C5H5O3N (P-1): theory against experiment

### Volume
| source | value | notes |
|---|---|---|
| r²SCAN+rVV10 | 9.03 Å³/atom | calculated |
| r²SCAN+D3(BJ) | 9.205 Å³/atom | calculated |
| rVV10 | 9.254 Å³/atom | calculated |
| lab | 10.03 Å³/atom | 293 K, diffraction |